MS-B86bl run on ZrPd₈ (space group I4/mmm) finished: volume = 15.3 Å³ per atom
rVV10 run on CS2 (space group P42/mnm), at 1.5 GPa finished: volume = 22.5 Å³ per atom
r2SCAN meta-GGA run on Cu₄CdSn (space group C2/m) finished: volume = 14.8 Å³ per atom
r2SCAN meta-GGA run on VGaO₂ (space group R-3m) finished: volume = 11.0 Å³ per atom
r2SCAN meta-GGA run on CoPd₄In₃ (space group P2/m), +0.8% equibiaxial strain in (001) finished: volume = 16.6 Å³ per atom
OFR2 run on TaCo₂ (space group Fd-3m), ferromagnetic finished: volume = 12.2 Å³ per atom; vs experiment: TaCo2 (Fd-3m): volume 12.59 Å³/atom (diffraction)
r2SCAN meta-GGA run on Pb₂SnZnSe₄ (space group P4/mmm) finished: volume = 26.8 Å³ per atom
r2SCAN+rVV10 run on Fe4STe3 (space group P4mm), +1.5% biaxial strain in the (001) plane (remark: doubtful) finished: volume = 21.6 Å³ per atom
BEEF-vdW run on FeIn₂SnO₆ (space group R-3), ferromagnetic finished: volume = 13.1 Å³ per atom
PET-OMat-S (machine-learned potential) run on Ta₄SiC₂P (space group P-6m2) finished: volume = 13.7 Å³ per atom
HSE12s run on Ru₇Sn₃ (space group C2/m) finished: volume = 15.1 Å³ per atom
r2SCAN meta-GGA run on Sc₅Pt₄Li (space group P4/mmm), -2.4% equibiaxial strain in (001) finished: volume = 18.2 Å³ per atom